Computed values

G₀W₀@r2SCAN, plus r2SCAN's shift by spin-orbit coupling gives KInTe2O6 in #62 (on the r2SCAN structure) a calculated bandgap of 5.02 eV. AM05 gives olivine cadmium orthogermanate a V/N of 13.8 Å^3/atom. As measured, Cd2GeO4 (Pnma) has a volume of 13.54 Å³/atom (diffraction). PBE+D3 gives A15 trivanadium silicide in #223 an elastic modulus C33 of 266 GPa, an elastic modulus C44 of 77.5 GPa and an elastic modulus C66 of 77.5 GPa. When it is measured, the C44 is 81 GPa (300 K). HSEsol predicts that layered perovskite strontium pyroniobate in #36 has a V/N of 13.5 Å^3/atom. In experiments on Sr2Nb2O7 (Cmc21), the volume is 13.58 Å³/atom (diffraction). PBE+D3 predicts that 3R-copper(I) aluminate has a V/N of 10.0 Å^3/atom. In experiments on CuAlO2 (R-3m), the volume is 10.04 Å³/atom (diffraction). DFT-PBE predicts that PdSe (palladium(II) selenide) in #135 has a V/N of 20.5 Å^3/atom. Measurements on it find a volume of 19.50 Å³/atom (153 K, diffraction). PBE+D3 predicts that chalcopyrite silver gallium diselenide has a length of lattice vector a of 5.980 angstrom and a cell length c of 11.033 angstrom. Measurements on AgGaSe2 (I-42d) find a = 5.985, c = 10.9 Å (chalcopyrite, 298 K). optB86b-vdW predicts that D03 triiron silicide has a B_0 of 229 GPa. rev-vdW-DF2 gives SnTl2S3 in #12 a formation energy from the elements of -0.43 eV atom⁻¹. r2SCANh gives Rh2O3 (rhodium sesquioxide) in #167 (on the r2SCAN structure) a calculated bandgap of 2.00 eV. In experiments on Rh2O3 (R-3c), the optical gap is 1.22 eV (Rh2O3-I, corundum, indirect, weak transition near 830 nm, reflectance). revPBE+D3 gives yttrium iron garnet (YIG) a m_spin(Fe) of 3.56 Bohr magnetons. Experimentally, it has an ordered moment of 3.75 μB (garnet, for Fe, octahedral (a) site, polarized neutron diffraction). OFR2, Reuss's bound, as under hydrostatic pressure predicts that orthorhombic antimony(III) sulfide has a B_0 of 21 GPa. Experimentally, it has a bulk modulus of 27.2 GPa (300 K, synchrotron powder XRD).